How well do first-principles methods describe K2Ag2SnSe4 (P2/c)?

Volume. Calculations give 29.3 Å³/atom with PBE, 28.33 Å³/atom with r2SCAN and 27.47 Å³/atom with r2SCAN+rVV10. Measurements give 27.74 Å³/atom (diffraction).